Calculated properties

Sc₂InAlN₄ in I4̄m2, (100) in-plane biaxial strain of -0.8%; PET-MAD-S 1.6 (machine-learned potential); mean atomic volume: 10.9 Å³ per atom
NiMn in P4/mmm; DFT (PBE) (remark: doubtful); DOS within ~0.4 eV of E_F: 0.931 states/eV per atom
Sr2ZnMoO6 in I4/m; DFT (PBE); calculated direct band gap: 2.327 eV
PbCdTe₂ in P4/mmm; DFT (PBEsol); mass density: 7.902 g/cm³; mean nearest-neighbor separation: 3.107 Å; unit cell dimension a: 4.409 Å; unit-cell edge length c: 6.215 Å; average of the 6 shortest interatomic distances from the Te site: 3.114 Å
ordered Mg₀.₇₅Zn₀.₂₅O in Cmmm; DFT-LDA; relative energy vs. the P3m1 polymorph: -92.79 meV/atom
MnFeCo₃Pt₃ in P4mm; r2SCAN meta-GGA; DOS within ~0.2 eV of E_F: 0.679 states/eV per atom; spin polarisation near the Fermi level: -56.87 %; largest single-site spin moment (m_max): 3.953 μB
PtPd₂NiSi₄ in Pm; PET-OMat-S (machine-learned potential); G_Hill: 58.63 GPa; Hill Young's modulus E_H: 155.9 GPa
ThP₂C in R3̄m; DFT (PBEsol) (remark: without LO-TO splitting); highest-frequency Γ mode without LO–TO splitting: 1133 cm⁻¹
cristobalite-type boron arsenate in I4̄; DFT (PBEsol) (remark: without LO-TO splitting); highest-frequency Γ mode without LO–TO splitting: 941 cm⁻¹
gallium phosphide in R3̄m; DFT (PBEsol); mean atomic volume: 20.2 Å³ per atom [expt.: GaP (F-43m): volume 20.24 Å³/atom (diffraction)]
alpha-cristobalite silica in P4₁2₁2; rigid-ion Morse (force field); relative energy vs. the C2 polymorph: -148.2 meV/atom
ordered Si₀.₅Sn₀.₅ in Cm, (001) in-plane biaxial strain of -1.5%; r2SCAN meta-GGA; unit cell dimension a: 13.83 Å; lattice parameter b: 4.147 Å; unit-cell edge length c: 6.069 Å; mass density: 4.625 g/cm³; mean nearest-neighbor separation: 2.475 Å; minimum distance from Si to its nearest neighbors: 2.334 Å
Sn₃C in R3m; DFT (PBE); DOS at E_F: 0.410 states/eV per atom; ⟨v_F⟩: 9.255 10⁵ m/s
BaCaRu₂O₆ in P4/mmm; DFT (PBE); mass density: 6.263 g/cm³; mean nearest-neighbor separation: 2.136 Å; unit cell dimension a: 3.992 Å; unit-cell edge length c: 7.912 Å; average of the 12 shortest interatomic distances from the Ca site: 2.752 Å
scheelite-type NaO₄I, (001) in-plane biaxial strain of -1.5%; DFT (PBE); unit cell dimension a: 5.351 Å; unit-cell edge length c: 12.39 Å; mass density: 4.005 g/cm³; mean nearest-neighbor separation: 1.921 Å; minimum distance from Na to its nearest neighbors: 2.524 Å; largest Na–ligand distance in the first coordination shell: 2.671 Å [expt.: unstrained NaO4I (H0_4 type, I41/a): a = 5.33, c = 11.95 Å; unstrained NaO4I (scheelite type, I41/a): density 4.174 g/cm³ (single crystal, X-ray density, X-ray diffraction)]
K₄ZnP₂ in R3̄m; PET-OMat-S (machine-learned potential) (remark: without LO-TO splitting); highest-frequency Γ mode without LO–TO splitting: 399 cm⁻¹ [expt.: highest zone-centre phonon 415 cm⁻¹ (powder, far-infrared absorption)]